- ZnP2 in Imm2: DFT (r2SCAN) volume per atom 18.9 Å³ per atom; vs observed: ZnP2 (P43212): volume 19.82 Å³/atom (diffraction)
- tetragonal barium rhodium germanide BaRh2Ge2 in I4/mmm: DFT (r2SCAN) average formation energy E_f for a vacancy set 1.69 eV
- ThCu4Zn2 in I4/mmm, (211) surface: DFT (r2SCAN) surface formation energy 1.54 J m⁻²
- triclinic LiSr3Pd intermetallic in P-1, (2-10) facet: DFT (r2SCAN) workfunction 2.63 eV
- Cu3Si in P63/mmc, compare: mixture: BEEF-vdW against the same mixture relaxed again BEEF-vdW energy relative to the mixture of competing phases 22 meV atom⁻¹
- tetragonal Ag6SiO4(SO4) in I41/amd, Al_i defect: the study of a defect (r2SCAN, against HSE06's band edges) energy of formation of the defect with the Fermi energy at the gap centre, in the growth limit that favours it 5.60 eV, interstitial formation energy at mid-gap (elemental reference) -2.16 eV
- wurtz-stannite Ag2CdGeS4: hybrid DFT (HSE06) computed band gap 1.79 eV; vs observed: Ag2CdGeS4 (Pna21): band gap 2.32 eV (UV/vis/NIR diffuse reflectance)
- orthorhombic SrZnO2 (strontium zinc oxide) in Pnma: hybrid DFT (HSE06) computed minimum direct energy gap 3.85 eV; vs observed: SrZnO2 (Pnma): band gap 3.95 eV (nanostructure, optical absorption edge)
- ZrPd6Au5 in Cmmm: DFT (r2SCAN) bulk elastic modulus 169 GPa
- cubic lithium copper silicide LiCu2Si in Fm-3m: DFT (r2SCAN) enthalpy of formation -0.21 eV per atom
- triclinic yttrium chromium molybdenum oxide Y36CrMo5O72 in P-1: DFT (r2SCAN) theoretical density 5.30 g/cm^3, energy relative to the most stable decomposition products 15 meV atom⁻¹, E_coh 6.90 eV per atom
- orthorhombic LaNiGa2 intermetallic in Cmmm: DFT (r2SCAN) theoretical density 7.09 g/cm^3, energy relative to the most stable decomposition products -7 meV atom⁻¹, E_coh 4.24 eV per atom, Fermi-level density of states 0.64 per eV per atom